GGA-PBEsol predicts that Mo₂GaAlB₂ (Amm2) has a bulk resistivity at room temperature of 23 μΩ·cm. r2SCAN, for the best-conducting or the mean polarisation predicts that Y4Ni2Zn3 (P2/m) has a lowest plasmon energy for the electric field along the most conductive direction or averaged over directions of 13.20 eV. Measurements on BaNi2As2 (I4/mmm) find a plasma energy of 4.67 eV (single crystal, in the basal plane, 300 K, reflectance). r2SCAN, from the Fermi surface predicts that ThCr2Si2-type BaNi₂As₂ has a ⟨ħω_p⟩ of 4.55 eV. r2SCAN+rVV10, averaged at 300 K gives ilmenite-type TlSbO3 (R-3) an avg. mh* of 0.87 m0. r²SCAN gives TaW₄SiB₂ (I4/mcm) a flat-surface absorptance averaged over the solar spectrum of 36 %, a −ε′/ε″ (633 nm) of 0.20, a power reflection coefficient at 633 nm of 54 %, a visible light transmittance of a film 10 nm thick of 30 %, a polarization-dependent reflectance difference (633 nm) of 14 points and a median-to-maximum ratio of the plasma frequencies along the three principal axes of 0.96. r2SCAN+rVV10 predicts that Ag2ZnTeI2 (P63mc) has a crystallographic density Dx of 5.74 g cm⁻³, an energy relative to the most stable decomposition products of 49 meV per atom and a cohesive energy of the solid of 2.57 eV per atom. r²SCAN predicts that YHg₂Tl (P4/mmm) has a crystallographic density Dx of 11.76 g cm⁻³, an energy relative to the most stable decomposition products of 20 meV per atom, a cohesive energy of the solid of 2.14 eV per atom and a D(EF) of 0.64 per eV per atom. HSE predicts that CdGeO₃ ilmenite has a calculated energy band gap of 3.2 eV. r2SCAN+rVV10 predicts that NaGeAsTe3 (P3m1) (remark: without LO-TO splitting) has a highest phonon wavenumber at q = 0 (without LO–TO splitting) of 194 1/cm. Measurements on YbAg (Pm-3m) find a volume of 24.89 Å³/atom (diffraction). GGA-PBE gives YbAg (Pm-3m) a mean atomic volume of 25 Å^3/atom. r²SCAN predicts that KZn2ScTe4 (C2/m) has an electronic dielectric constant of 6.80, a lowest optical phonon frequency of 48 1/cm, an ω_max(Γ) with LO–TO splitting of 250 1/cm, a largest principal refractive index of 2.81 and a largest principal value of Z*(Sc) of 5.08 e. r²SCAN predicts that LaNi₄Ga (P-6m2) has a net magnetic moment μ of 0.0 μB/atom. vdW-DF3-opt2 gives La₂GeI₂ (R-3m) a net magnetic moment μ of 0.0 μB/atom. Measurements on InSbO4 (monoclinic) find a density of 6.89 g/cm³. r²SCAN gives InSbO₄ (P2/c) a crystallographic density Dx of 6.89 g cm⁻³ and a cohesive energy of the solid of 4.43 eV per atom. HSE gives CsNaAs2 (C2221) a calculated energy band gap of 0.6 eV. r²SCAN predicts that Li4MgP2 (Pmm2) has a me* of 0.45 m0. r2SCAN+rVV10 predicts that TlAsS₂ (R-3) has a net magnetic moment μ of 0.0 μB/atom. r2SCAN+rVV10 predicts that LiNbF₆ (R-3) has a formation energy from the elements of -3.4 eV per atom. r²SCAN gives ScO(CO₂)(OH) (C2/m) a formation energy from the elements of -2.1 eV per atom. Experiment gives PbBr2 (Pnma) a density of 6.667 g/cm³ and a cohesive energy of 167.6 kcal/mol (298 K). r²SCAN gives PbBr₂ (P321) a crystallographic density Dx of 6.65 g cm⁻³ and a cohesive energy of the solid of 2.85 eV per atom. GGA-PBE predicts that TiMo₂C (I4/mmm) has a net magnetic moment μ of 0.0 μB/atom. r²SCAN predicts that K₂GeBr₆ (Fm-3m) has a calculated Kane energy EP of the lowest direct interband transition of 0.00 eV. r2SCAN+rVV10 predicts that Cu2CdTiSe4 (I-42m) has a formation energy from the elements of -0.7 eV per atom. r2SCAN+rVV10, averaged at 300 K predicts that defect chalcopyrite ZnGa₂Te₄ has an avg. mh* of 0.50 m0. r²SCAN gives Mg₃TiC (P4/mmm) a formation energy from the elements of -0.2 eV per atom. r²SCAN predicts that CuScSnS₃ (Cmc2₁) has an electronic dielectric constant of 10.08, a minimum optical phonon frequency at q = 0 of 24 1/cm and an ω_max(Γ) with LO–TO splitting of 337 1/cm. r²SCAN predicts that KNa(IO₃)₂ (R3) has a mean atomic volume of 17 Å^3/atom. r²SCAN gives Zr₂PdSb₃ (P-4m2) a bulk resistivity at room temperature of 40 μΩ·cm. rev-vdW-DF2 gives Ga₂AsSeCl (Pmn2₁) a formation energy from the elements of -0.7 eV per atom. r2SCAN+rVV10 predicts that RbAlSiTe₄ (P4/nbm) has a formation energy from the elements of -0.6 eV per atom. r²SCAN gives YZrGe (I4/mmm) a mean atomic volume of 23 Å^3/atom. HSE gives AgHgTaSe₄ (I-4) a calculated energy band gap of 1.1 eV.